compound, space group, case, method, remark, result, experimental value
Ta6CN5, P-6m2, -, r2SCAN meta-GGA, -, phonon-limited in-plane resistivity ρab at 300 K 16.94 micro-ohm cm; c-axis resistivity due to electron-phonon scattering at 300 K 207.1 micro-ohm cm; dimensionless electron–phonon coupling λel-ph 0.254; mean free path of electrons at 300 K 13.08 nm, -
Ga5Al2P3Sb4, R3m, at 6 GPa, r2SCAN meta-GGA, -, lowest zone-centre optic mode frequency (negative when imaginary) 29.58 cm⁻¹, -
Ca2CdIBr5, Cm, "+2.4% uniaxial strain along [010], other dimensions held", r²SCANh+SOC, -, "calculated direct gap Eg,dir 3.820 eV", -
In5PAs4, I-4m2, +1.2% biaxial strain in the (001) plane, SevenNet-l3i5+D3(BJ) (machine-learned potential), -, cell volume per atom 28.3 Å3/atom, -
LuTiAl6, P-6m2, -, r²SCAN+D3(BJ), -, N(E) within ~0.2 eV of EF 0.457 states/eV per atom, -
ZrNbW4, F-43m, -, PET-OMAD-S (machine-learned potential), -, lowest zone-centre optic mode frequency (negative when imaginary) 129.9 cm⁻¹, -
layered hexagonal MgMoN2, -, -, PET-OMAD-S (machine-learned potential), -, cell volume per atom 9.6 Å3/atom, "volume 9.68 Å³/atom (298 K, diffraction)"
BiSbTe2Br2, Pm, -, r²SCAN+D3(BJ), -, ΔHf -0.57 eV atom⁻¹, -
LiYS2, R-3m, -, DFT (PBEsol), -, lowest zone-centre optic mode frequency (negative when imaginary) 161.8 cm⁻¹; ⟨ε∞⟩ 6.171; zero-frequency electronic refractive index (directional average) 2.484; optical birefringence (extraordinary minus ordinary) -0.222, -
ZrCu2Ga2, I4/mmm, -, MACE-MPA-0 (machine-learned potential), without LO-TO splitting, highest-frequency Γ mode without LO–TO splitting 257 cm⁻¹, -
GaAl3P3Sb, Cm, -2% uniaxial strain along [010], HSE06 hybrid DFT, without LO-TO splitting, highest-frequency Γ mode without LO–TO splitting 431 cm⁻¹, -
InSbS3, C2/m, -1% biaxial strain in the (100) plane, PET-MAD-S 1.6+D3(BJ) (machine-learned potential), -, lowest zone-centre optic mode frequency (negative when imaginary) 14.41 cm⁻¹, -
In3BiTe4, I4/mmm, -, HSE06 hybrid DFT, without LO-TO splitting, highest-frequency Γ mode without LO–TO splitting 110 cm⁻¹, -
NiPdZn2As2, P-4m2, -, PET-OMat-S (machine-learned potential), without LO-TO splitting, highest-frequency Γ mode without LO–TO splitting 218 cm⁻¹, -
Li2Ca2BrCl5, P1, -, HSE06 hybrid DFT, -, bulk modulus B0 22 GPa, -
SrTiPt2Ga, I-4m2, -, DFT (PBEsol), -, cell volume per atom 19.7 Å3/atom, -